According to r²SCAN, CaMg4O5 [R-3m] has an atomic volume of 10.1 A^3/atom. At the r²SCAN level, monoclinic Zr2GeO6 [C2/c] shows an atomic volume of 11.0 A^3/atom. At the r²SCAN level, NaLaSb2O7 [Imma] shows an atomic volume of 13.1 A^3/atom. At the r2SCAN+rVV10 level, cubic SnAs2 [Pa-3] shows an atomic volume of 23.9 A^3/atom. According to r²SCAN, monoclinic Cu15Se8 [P21] has an atomic volume of 16.9 A^3/atom. At the r²SCAN level, triclinic CrTa48Si15 [P1] shows an atomic volume of 16.8 A^3/atom. According to r²SCAN, triclinic Sc4La4AsSe10Br [P1] has an atomic volume of 26.2 A^3/atom. According to r²SCAN, Ca2(Se2O5)(SeO3) [P-1] has an atomic volume of 15.1 A^3/atom. According to r2SCAN+rVV10, hexagonal GdO [P63/mmc] has an atomic volume of 14.7 A^3/atom. According to r2SCAN+rVV10, tetragonal Ca2Cs3Cl7 [I4/mmm] has an atomic volume of 33.1 A^3/atom. According to DFT-LDA, orthorhombic NbCu2Si [Cmcm] has an atomic volume of 12.8 A^3/atom. At the r²SCAN level, cubic ZnBiBa2O6 [Fm-3m] shows an atomic volume of 14.3 A^3/atom. According to r²SCAN, orthorhombic AcGe2 [Cmmm] has an atomic volume of 26.4 A^3/atom. At the r²SCAN level, tetragonal CeSbSe [P4/nmm] shows an atomic volume of 27.2 A^3/atom. At the HSE level, monoclinic La4SrO7 [C2/m] shows an atomic volume of 17.0 A^3/atom. According to r²SCAN, hexagonal PbCuSm [P63mc] has an atomic volume of 23.3 A^3/atom. According to r²SCAN, monoclinic Ni16Ge14BAs [Pm] has an atomic volume of 13.1 A^3/atom. According to r²SCAN, monoclinic Pd7B4 [C2/c] has an atomic volume of 12.4 A^3/atom. At the r2SCAN+rVV10 level, rhombohedral Ag5Cu3Pt8 [R-3m] shows an atomic volume of 14.9 A^3/atom. At the r2SCAN+rVV10 level, Sb4TeSe5 [Pmn21] shows an atomic volume of 28.8 A^3/atom. According to r²SCAN, monoclinic TlLiNaKF6 [P21] has an atomic volume of 14.8 A^3/atom. According to r²SCAN, triclinic Nd8BiO32As7 [P1] has an atomic volume of 13.6 A^3/atom. At the HSEsol level, orthorhombic Zn17Cd18BaSe36 [Fmm2] shows an atomic volume of 25.5 A^3/atom. At the r²SCAN level, trigonal KCdZn2B2O6F [P-31c] shows an atomic volume of 12.7 A^3/atom. Measurements on it find a volume of 12.81 Å³/atom (295 K, diffraction).